Simulation summary

When Ca₃Fe₂Si₃O₁₂ [Ia-3d] is calculated with r²SCANh, the single-crystal elastic constant C33 is 293 GPa, the single-crystal elastic constant C44 is 84.6 GPa and the single-crystal elastic constant C66 is 84.6 GPa. Measurements on it find a C44 of 85 GPa (andradite, garnet, single crystal, 298 K, 96 mol% andradite).

We ran HSE06+D3 on marshite (CuI) and found that its single-crystal elastic constant C33 is 56.5 GPa, its single-crystal elastic constant C44 is 21.2 GPa and its single-crystal elastic constant C66 is 21.2 GPa. Experiment gives it a C44 of 18.2 GPa (sphalerite).

We ran MACE-MPA-0 (a learned potential that was trained on PBE), at its own relaxed structure and not DFT's on Co₂B [I4/mcm] and found that its cell volume per atom is 9 A^3/atom. Experimentally, it has a volume of 8.85 Å³/atom (diffraction).

When marcasite-type RuSb₂ [Pnnm] is calculated with AM05, the cell parameter a is 5.954 Å, the lattice parameter b is 6.655 Å and the c lattice constant is 3.167 Å. Experimentally, it has a = 5.951, b = 6.674, c = 3.179 Å (X-ray diffraction, on the paper's own axes).

When Na₂SrGeS₄ [R3c] is calculated with r2SCAN, the cell parameter a is 23.673 Å and the c lattice constant is 6.948 Å. When it is measured, a = 23.543, c = 6.946 Å (296 K, diffraction).

When Tl2CeP2S7 [P21/c] is calculated with RPBE (remark: it relaxed far from the starting structure), the μ_spin(Ce) is 0.98 μB.

When rhombohedral perovskite LaAlO₃ is calculated with B3LYP, the modulus of elasticity in shear (isotropic) is 108 GPa, the isotropic Young's modulus is 272 GPa, the polycrystalline Poisson's ratio ν is 0.261, the single-crystal elastic constant C11 is 344 GPa, the single-crystal elastic constant C12 is 126 GPa and the single-crystal elastic constant C13 is 95.7 GPa. In the lab, it shows a C11 of 337 GPa (Brillouin scattering and ultrasound), a C12 of 151 GPa (Brillouin scattering and ultrasound) and a C13 of 93 GPa (Brillouin scattering and ultrasound).

We ran LAK on B2 CsCl and found that its formation enthalpy is -2.3 eV/atom. Experiment gives it a formation enthalpy of -106.3 kcal/mol, or -2.305 eV/atom (from solid metal and gaseous halogen).